Calculated properties

Q: What does r2SCAN+D3(BJ) give for C19H14F6N2 (P-1, #2) (at 1.5 GPa) (remark: doubtful: the cell isn't fully relaxed)?
A: The volume per atom is 9 Å^3/atom.
Measurements on C19H14F6N2 (P-1) at ambient pressure find a volume of 10.38 Å³/atom (90 K, diffraction).

Q: What does r2SCAN meta-GGA give for Sc3Ag2 (I4/mmm)?
A: The density is 5.508 g cm⁻³, the mean nearest-neighbor separation is 2.961 Å, the unit cell dimension a is 3.584 Å, the cell length c is 16.45 Å and the average distance from the Sc site to its 8 nearest neighbors is 3.069 Å.

Task: estimate the HSE06 hybrid DFT result for BaSrYVO6 (I-4, #82).
Answer: calculated minimum direct band gap 2.999 eV

Q: What does MS1 give for C5H5NO (P41212, #92)?
A: The hole eff. mass (directional harmonic avg.) is 4.820 mₑ.

Task: estimate the vdW-DF-C09 result for ordered MgS0.125Se0.875 (P3m1, #156) (-4.5% biaxial strain parallel to (0001), zero out-of-plane strain).
Answer: calculated minimum direct band gap 3.058 eV

Q: What does DD-r2SCANH give for beta-TeO2 (Pbca) (at 6 GPa) (remark: doubtful: the step to a band edge, which was taken from another method's bands, may not hold here)?
A: The calculated E_gap is 3.6 eV.
When TeO2 (Pbca) at ambient pressure is measured, the optical gap is 3.7 eV (optical absorption).

Task: estimate the optB86b-vdW result for Np2Te5 (P42/nmc, #137) (remark: doubtful: the k-mesh, or the interpolation on it, may be too coarse).
Answer: magnetic moment per atom 0.9 μB/atom

Q: What does r2SCAN+D3(BJ) give for InGa3Te2Se2 (Cm, #8)?
A: The formation energy from the elements is -0.5 eV/atom.

Q: What does r2SCAN meta-GGA give for BaCa2NP (P4/mmm, #123) (at 6 GPa)?
A: The unit cell dimension a is 4.677 Å, the density is 3.864 g cm⁻³, the mean nearest-neighbor separation is 2.580 Å, the shortest center-to-vertex distance in the Ca coordination polyhedron is 2.339 Å, the distance from Ca to its farthest first-shell neighbor is 2.339 Å and the relative volume variation is -8.505 %.

Q: What does PBEsol+D3(BJ) give for ordered Hg0.75Zn0.25S (Amm2, #38)?
A: The calculated E_gap is 0.0 eV.

Task: estimate the PET-MAD-S 1.6 (machine-learned potential) result for Al3B2N3As2 (R3m, #160).
Answer: formation energy from the elements -0.5 eV/atom

Q: What does DFT (PBEsol) give for InGa2Al3P6 (P3m1)?
A: The volume per atom is 21 Å^3/atom.

Task: estimate the PET-OMat-S (machine-learned potential) result for Eu6Pt2Au (P-31m, #162).
Answer: frequency of the lowest Γ-point optical mode (negative values denote imaginary frequencies) 40.62 cm^-1

Q: What does DFT-LDA give for molybdenum monocarbide (P63/mmc, #194)?
A: The DOS near EF (about ±0.2 eV) is 0.348 states/eV per atom and the average band velocity magnitude at EF is 3.539 10⁵ m/s.

Q: What does r2SCAN meta-GGA give for HfNb2WC3 (R3m, #160) (at 3 GPa)?
A: The unit cell dimension a is 3.136 Å, the cell length c is 30.40 Å, the density is 11.24 g cm⁻³, the mean nearest-neighbor separation is 2.183 Å, the shortest center-to-vertex distance in the C coordination polyhedron is 2.105 Å and the distance from C to its farthest first-shell neighbor is 2.289 Å.

Task: estimate the BLYP result for Ni4AgAl3 (P4/mmm, #123).
Answer: DOS near EF (about ±0.2 eV) 0.525 states/eV per atom

Task: estimate the PET-OMat-S (machine-learned potential) result for WMoIr2Ni4 (Amm2, #38).
Answer: volume per atom 13 Å^3/atom

Q: What does r2SCAN meta-GGA give for Pd3Sn (P63/mmc) (on the lattice of Ni3Sn)?
A: The DOS near EF (about ±0.2 eV) is 0.248 states/eV per atom.

Task: estimate the HISS result for MgCo2O3 (Cmmm, #65).
Answer: magnetic moment per atom 0.3 μB/atom

Task: estimate the PET-OMat-S (machine-learned potential) result for orthorhombic tridymite (silicon dioxide) (C2221, #20) (ε_[100] = -2%, uniaxial).
Answer: strain energy per atom 1.145 meV/atom and tension-positive uniaxial stress -1.163 GPa

Task: estimate the PET-OMat-S (machine-learned potential) result for YWN3 (R3c, #161).
Answer: C44 33.92 GPa, Poisson's ratio from the Hill-averaged bulk and shear moduli 0.366, longitudinal acoustic velocity (polycrystalline average) 5.306 km s⁻¹, transverse elastic wave velocity in the polycrystal 2.442 km s⁻¹ and Debye temperature (elastic) 353.6 K

Task: estimate the DFT-LDA result for BaFeSbO6 (P312, #149) (treated as non-magnetic) (remark: doubtful: it includes the strain energy of another functional's geometry).
Answer: total energy with respect to the ferromagnetically initialised solution 924.3 meV per Fe atom

Q: What does HSE06 hybrid DFT give for FeCo4Ni (P6/mmm, #191) (using the FeCo4Pt cell parameters)?
A: The magnetic moment per atom is 1.9 μB/atom.

Q: What does HSE06+D3 give for C6H12N3OP (R3m, #160)?
A: The calculated E_gap is 5.4 eV.

Q: What does EAM (force field) give for Ta5Ni (P4/mmm)?
A: The C44 is 76.35 GPa, the Poisson's ratio from the Hill-averaged bulk and shear moduli is 0.345, the longitudinal acoustic velocity (polycrystalline average) is 3.927 km s⁻¹, the transverse elastic wave velocity in the polycrystal is 1.911 km s⁻¹ and the Debye temperature (elastic) is 250.1 K.

Q: What does HISS give for C20H14P2O2 (P-1, #2)?
A: The calculated E_gap is 2.1 eV.

Q: What does DD-RSH-CAM give for C4H8Cl2N8Zn (P21/c, #14) (at 1.5 GPa)?
A: The calculated minimum direct band gap is 7.745 eV.

Q: What does HSE06+D3(BJ) give for C3H5AuFN (P21/m, #11) (remark: doubtful: it includes the strain energy of another functional's geometry)?
A: The formation energy from the elements is -0.2 eV/atom.

Q: What does BEEF-vdW give for SrPt4Sn (F-43m, #216)?
A: The volume per atom is 20 Å^3/atom.

Q: What does r2SCAN meta-GGA give for Cd3SSeTe (Imm2, #44)?
A: The volume per atom is 24 Å^3/atom.

Q: What does PET-MAD-S 1.6 (machine-learned potential) give for Pb3HgTe4 (P4/mmm) (at 8 GPa)?
A: The volume per atom is 29 Å^3/atom.

Task: estimate the DFT (PBEsol) result for MgAu2In (Fm-3m, #225).
Answer: volume per atom 18 Å^3/atom